r²SCAN+rVV10 gives monoclinic C₄H₉FeN₂O₂S (C2/m, no. 12) a volume of 9.9 Å³ per atom. Experiment gives C4H9FeN2O2S (C2/m) a volume of 10.60 Å³/atom (173 K, diffraction).